| Compound | Space group | System | Method | Remark | Result | observed |
|---|---|---|---|---|---|---|
| BeCdHgTe3 | P3m1 | - | DFT-PBEsol | - | mean electron mass 0.05 electron masses | - |
| TaNa$_3$F$_8$ | C2/c | -2% biaxial strain parallel to (100) | DFT-r2SCAN | doubtful | mean electron mass 7.86 electron masses | - |
| cubic GaLaO$_3$ | - | - | DFT-HSE06 | - | volume 12 Å³ per atom | GaLaO3 (Pnma): volume 11.74 Å³/atom (diffraction) |
| FeCo3Pd | P-1 | +1.5% uniaxial strain along [010] | MS-B86bl | - | net moment 1.7 μB per atom | - |